| formula | space group | experiment | functional | remark | bulk over shear modulus | longitudinal sound speed [km/s] | transverse sound speed [km/s] | mean sound speed [km/s] | Debye temperature [K] | minimum lattice thermal conductivity [W/(m K)] |
|---|---|---|---|---|---|---|---|---|---|---|
| La5Pt2Ge5 | C2/m, monoclinic | - | r2SCAN | metallic, and in good metals electrons carry most of the heat | 2.48 | 3.75 | 1.92 | 2.15 | 218 | 0.49 |
| reidite (zirconium silicate) | - | ZrSiO4 (I41/amd): mean speed of sound = 5.351 km/s (measured elastic constants); ZrSiO4 (zircon, I41/amd): transverse speed of sound = 4.828 km/s (single crystal, 298 K, Hill average from single-crystal elastic constants, ultrasonic pulse); ZrSiO4 (zircon, metamict): longitudinal speed of sound = 8.308 km/s (single crystal, 298 K, metamict (radiation-damaged), Hill average from single-crystal elastic constants, ultrasonic pulse), Debye temperature = 607.5 K (single crystal, 298 K, from elastic constants, metamict (radiation-damaged), another sample, Hill average, ultrasonic pulse) | r2SCAN | - | 2.15 | 8.81 | 4.72 | 5.27 | 732 | 2.2 |
| LaMgRu | Cmce, orthorhombic | - | r2SCAN | metallic, and in good metals electrons carry most of the heat | 2.25 | 3.74 | 1.97 | 2.21 | 227 | 0.51 |
| NiCuZn5 | P4/mmm, tetragonal | - | r2SCAN | metallic, and in good metals electrons carry most of the heat | 3.97 | 4.39 | 1.91 | 2.15 | 267 | 0.79 |
| CaMoNiP2 | I-4m2 | - | r2SCAN | metallic, and in good metals electrons carry most of the heat | 2.22 | 5.07 | 2.69 | 3.00 | 347 | 0.87 |
| Sc4Ga3Sn | Pmm2, orthorhombic | - | r2SCAN | metallic, and in good metals electrons carry most of the heat | 1.66 | 5.40 | 3.12 | 3.46 | 374 | 0.85 |
| Zr3CS3 | P2_1/m, monoclinic | - | r2SCAN | metallic, and in good metals electrons carry most of the heat | 1.36 | 6.07 | 3.70 | 4.09 | 461 | 1.1 |
| La2RuRhB2N2 | P-4m2, tetragonal | - | r2SCAN | metallic, and in good metals electrons carry most of the heat | 2.61 | 5.81 | 2.93 | 3.28 | 405 | 1.1 |
| ZnCr2Se2S2 | F-43m | - | r2SCAN | - | 2.08 | 5.38 | 2.91 | 3.25 | 361 | 0.87 |
| NaO2 (sodium superoxide) | Pnnm, orthorhombic | - | r2SCAN | - | 2.96 | 4.75 | 2.29 | 2.58 | 325 | 0.93 |
| BaBiTaO6 | P-31c, trigonal | - | r2SCAN | - | 2.48 | 4.29 | 2.20 | 2.46 | 287 | 0.74 |
| Ni3AuSi6 | R-3m, rhombohedral | - | r2SCAN | metallic, and in good metals electrons carry most of the heat | 2.54 | 6.18 | 3.14 | 3.52 | 438 | 1.2 |